DFT results

formula & symmetry & case & functional & remark & result & expt. \\
\hline
Sn4S5Se3 & - & sheet, +4.8% biaxial strain in its plane & HSE06@PBE & doubtful & ionisation energy 7.0 eV & - \\
MnFePt6 & Fm-3m, #225 & - & DFT (r2SCAN) & - & magnetic moment per atom 1.2 Bohr magnetons per atom & - \\
alpha-cobalt sulfate & - & +2.4% equibiaxial strain in (100), other strain components zero & DFT-PBE & - & maximum local spin moment 2.510 μB; elastic strain energy 4.640 meV atom⁻¹; mean biaxial stress (tension positive) 2.715 GPa & unstrained CoSO4 (α, Cmcm): ordered moment = 3.3 μB (for Co, 4.2 K) \\
Al2NP & P-6m2, #187 & - & DFT (LDA) & - & electron effective mass 0.13 mₑ & - \\
CsCl-type cobalt monosilicide & - & +2.4% isotropic strain within the (111) plane & PET-OMat-S (machine-learned potential) & without LO-TO splitting & ω_max(Γ) 308 cm^-1 & unstrained CoSi (B20 cubic, P213): highest zone-centre phonon = 423.4 cm⁻¹ (single crystal, 40 K, inelastic neutron scattering) \\
Sc4Te2Se & R-3m, #166 & -1% isotropic strain within the (0001) plane & DFT-PBEsol & - & density of electronic states g(E) within roughly 0.2 eV on either side of the Fermi level 0.978 states/eV per atom; elastic strain energy 1.358 meV atom⁻¹; mean biaxial stress (tension positive) -0.954 GPa & - \\
Sr2HfMnO6 & P4/mmm, #123 & under an applied pressure of 15 GPa & DFT-PBEsol & not the ground state & unit-cell parameter a 3.891 angstrom; c lattice constant 7.616 angstrom; crystal density 7.267 g cm⁻³; mean nearest-neighbour (NN) spacing 2.040 angstrom; distance from manganese to the closest atom in its first coordination shell 1.795 angstrom; distance from manganese to the furthest atom in its first coordination sphere 1.946 angstrom & - \\
TiN & P-6m2 & on the lattice of WN & DFT (r2SCAN) & - & density of electronic states g(E) within roughly 0.2 eV on either side of the Fermi level 0.213 states/eV per atom; average electron speed at the Fermi level 3.714 10⁵ m/s; DOS spin polarization near E_F -9.78 %; maximum local spin moment 0.788 μB & - \\
MnP-type nickel monosilicide & - & +2.4% isotropic strain within the (001) plane & WC & - & theoretical energy gap 0.0 eV & unstrained NiSi (Pnma): band gap = 0 eV (metallic, no gap) \\
WMo & P2_1/m, #11 & - & AM05 & - & theoretical energy gap 0.0 eV & - \\
Cd2Be2S3Te & P3m1 & - & r2SCAN+D3(BJ) & doubtful: it includes the strain energy of another functional's geometry & E_form -0.7 eV atom⁻¹ & - \\
AuZn3 & Pm-3m & - & PW91 & without LO-TO splitting & ω_max(Γ) 206 cm^-1 & - \\
Co2Ti2SiGe & P-6m2 & on the lattice of Co2Ni2SiGe & DFT (r2SCAN) & - & magnetic moment per atom 0.7 Bohr magnetons per atom & - \\
InGaNAs & Pmm2, #25 & - & DFT-PBE & - & crystal density 5.843 g cm⁻³; mean nearest-neighbour (NN) spacing 2.206 angstrom; unit-cell parameter a 3.565 angstrom; unit-cell edge length b 3.909 angstrom; c lattice constant 5.576 angstrom; average distance from the N site to its 4 nearest neighbors 2.158 angstrom & - \\
Ga4Te2SeS & P3m1 & - & PBE+D3(BJ) & doubtful & crystal density 5.039 g cm⁻³ & - \\
Ag2PdSn & Pm, #6 & - & MACE-MPA-0 (machine-learned potential) & - & volume per atom 18 Å³/atom & - \\
Nb3VO8 & P2/m, #10 & -4.5% isotropic strain within the (001) plane & SevenNet-0 (machine-learned potential) & - & volume per atom 12 Å³/atom & - \\
Hf2ZrMoN4 & P3m1, #156 & uniaxially strained by +1.6% along [11-20] & DFT-PBEsol & - & volume per atom 11 Å³/atom & - \\
Pb2HfZrO6 & P4/mmm, #123 & - & DFT-PBEsol & - & volume per atom 14 Å³/atom & - \\
γ-magnesium silver antimonide & - & - & DFT-PBEsol & - & softest optical mode frequency at q = 0 (negative if unstable) 137.7 cm^-1 & - \\
ScTiO3 & R-3c, #167 & - & DFT-PBE & - & magnetic moment per atom 0.2 Bohr magnetons per atom & - \\
ZrAg5Sn2 & Pmm2, #25 & +2% equibiaxial strain in (100), other strain components zero & DFT (r2SCAN) & - & mean nearest-neighbour (NN) spacing 2.951 angstrom; distance from tin to the closest atom in its first coordination shell 2.952 angstrom; distance from tin to the furthest atom in its first coordination sphere 3.466 angstrom & - \\
wurtzite zinc selenide & P6_3mc, #186 & - & DFT-PBEsol & - & theoretical minimum vertical band gap 1.275 eV & band gap = 2.83 eV (wurtzite) \\
Ti6CoAs4 & C2/m & - & DFT-PBE & - & magnetic moment per atom 0.0 Bohr magnetons per atom & - \\